Simulation summary

ordered InSe₀.₅S₀.₅ (space group R3m, no. 160), free-standing 2D crystal, layer count 4
functional: hybrid DFT (HSE06)
calculated smallest direct gap: 1.684 eV

dicesium trisulfide (space group Cmc2₁, no. 36), (100) surface plane, slab thickness = 11.7 Å
functional: DFT-PBE
calculated smallest direct gap: 1.454 eV

CdI2-type magnesium diiodide, free-standing 2D crystal, layer count 2
functional: revPBE
calculated smallest direct gap: 4.104 eV

ditantalum pentoxide (space group Cmmm, no. 65)
functional: PBE0@PBE
calculated smallest direct gap: 5.149 eV
lab value: Ta2O5 (Amm2): band gap = 4.0 eV (powder, diffuse reflectance)

ordered W₀.₅Mo₀.₅S₂ (space group Cm, no. 8), free-standing 2D crystal, number of layers: 1
functional: DFT-PBE
calculated smallest direct gap: 1.795 eV
lab value: bulk W0.5Mo0.5S2 (alloy, P63/mmc): smallest direct gap = 1.86 eV (300 K, A exciton transition energy, exciton binding not added)

ordered In₀.₅Al₀.₅As₀.₅Sb₀.₅ (space group P222₁, no. 17), (110) surface plane, slab thickness = 8.8 Å
functional: DFT-PBE
calculated smallest direct gap: 1.076 eV

sodium silver bromide (NaAg₄Br₅) (space group C2/m, no. 12), (100) surface plane, slab thickness = 12.0 Å
functional: DFT-PBE
calculated smallest direct gap: 0.818 eV

wurtzite ZnO (space group P63mc), (10-10) surface, 5.6 Å film
functional: HSE06@PBE
calculated smallest direct gap: 2.983 eV
lab value: bulk ZnO (wurtzite, P63mc): band gap = 3.37 eV

cubic indium mononitride, (110) surface plane, slab thickness = 5.3 Å
functional: DFT (LDA)
calculated smallest direct gap: 0.794 eV
lab value: bulk InN (zincblende, F-43m): band gap = 0.61 eV (direct)

CdZn2Te3 (space group I-4m2)
functional: HSE06@PBE
calculated smallest direct gap: 1.868 eV

chalcopyrite AISe, (110) surface plane, slab thickness = 6.6 Å
functional: hybrid DFT (HSE06)
calculated smallest direct gap: 2.214 eV
lab value: bulk AgInSe2 (I-42d): band gap = 1.18 eV

wurtzite aluminium antimonide
functional: HSE06@PBE
calculated smallest direct gap: 1.589 eV
lab value: AlSb (F-43m): smallest direct gap = 2.22 eV (300 K, optical)

HfO2 (space group Pca21), (100) surface, 5.2 Å film
functional: HSE06@PBE
calculated smallest direct gap: 5.914 eV
lab value: bulk HfO2 (phase not stated): smallest direct gap = 5.9 eV

2H-WS2 (space group P63/mmc), sheet, 2 layers
functional: rev-vdW-DF2
calculated smallest direct gap: 1.844 eV
lab value: bulk WS2 (P63/mmc): smallest direct gap = 1.98 eV (300 K, A exciton transition energy, exciton binding not added)

ordered Ga₀.₅Al₀.₅N (space group P3m1, no. 156), (112̄0) surface plane, slab thickness = 9.4 Å
functional: HSE06@PBE
calculated smallest direct gap: 3.616 eV

boron monophosphide (space group R3̄m, no. 166), (112̄0) surface plane, slab thickness = 9.7 Å
functional: r²SCAN+D3(BJ)-ATM
calculated smallest direct gap: 0.975 eV
lab value: BP (F-43m): smallest direct gap = 4.25 eV (film, photo- and electroreflectance)

ordered Sc₀.₇₅Al₀.₂₅N (space group R3̄m, no. 166), (112̄0) surface plane, slab thickness = 4.7 Å
functional: DFT-PBE
remark: doubtful: the gap is so narrow that the bands may be crossed or inverted
calculated smallest direct gap: 0.131 eV

ordered SnTe₀.₅S₀.₅Se (space group P2/m, no. 10)
functional: hybrid DFT (HSE06)
remark: doubtful: the step to a band edge, which was taken from another method's bands, may not hold here
calculated smallest direct gap: 0.660 eV

KSr₂AsI₂ (space group P6̄m2, no. 187), (112̄0) surface plane, slab thickness = 4.5 Å
functional: DFT-PBEsol
calculated smallest direct gap: 1.251 eV

1T-SnSe2 (space group P-3m1)
functional: HSE03
calculated smallest direct gap: 1.362 eV
lab value: smallest direct gap = 1.62 eV (CdI2 type (C6), direct transition, optical absorption)

Sn2SSe3 (space group P21/m)
functional: PBE+D3(BJ)
calculated smallest direct gap: 0.587 eV

ordered Hf₀.₅Ti₀.₅S₂ (space group P2/m, no. 10), free-standing 2D crystal, number of layers: 1
functional: DFT-PBEsol
calculated smallest direct gap: 0.373 eV

magnesium metasilicate (space group C2/m, no. 12), (100) surface plane, slab thickness = 12.3 Å
functional: DFT (LDA)
calculated smallest direct gap: 4.629 eV
lab value: bulk MgSiO3 (enstatite, Pbca): band gap = 8.8 eV (300 K, normal-incidence specular reflectance)

gallium aluminum arsenide (Ga₂AlAs₃) (space group Cmc2₁, no. 36)
functional: HSE06@PBE
calculated smallest direct gap: 1.649 eV

cadmium(II) telluride
functional: revPBE
calculated smallest direct gap: 0.879 eV
lab value: band gap = 1.5 eV (zinc blende)

HfTiN2Cl2 (space group P21/m)
functional: rSCAN
calculated smallest direct gap: 1.416 eV

Hg₃STe₂ (space group P3m1, no. 156), (112̄0) surface plane, slab thickness = 8.9 Å
functional: HSE06+D3(BJ)
remark: doubtful: the cells may differ in a second way, such as a distortion that only some of them made, so their differences needn't come from the stated change
calculated smallest direct gap: 1.361 eV

corundum-type diindium trioxide (space group R3̄c, no. 167), (0001) surface plane, slab thickness = 9.7 Å
functional: HSE06@PBE
calculated smallest direct gap: 2.815 eV
lab value: bulk In2O3 (Ia-3): band gap = 2.95 eV (ceramic, diffuse reflectance)

lithium bismuth antimonide (Li₉Bi₂Sb) (space group Immm, no. 71), (001) surface plane, slab thickness = 21.0 Å
functional: HSE06@PBE
calculated smallest direct gap: 1.151 eV

ruthenium arsenide (RuAs₄) (space group P2₁/c, no. 14), (010) surface plane, slab thickness = 10.2 Å
functional: DFT-PBE
remark: doubtful: the gap is so narrow that the bands may be crossed or inverted
calculated smallest direct gap: 0.173 eV

ordered Hf₀.₅Zr₀.₅O₂ (space group P4̄2₁m, no. 113), (001) surface plane, slab thickness = 19.3 Å
functional: HSE06@PBE
calculated smallest direct gap: 5.427 eV

ordered AlP₀.₄As₀.₆ (space group I4̄m2, no. 119), (100) surface plane, slab thickness = 4.0 Å
functional: hybrid DFT (HSE06)
calculated smallest direct gap: 2.926 eV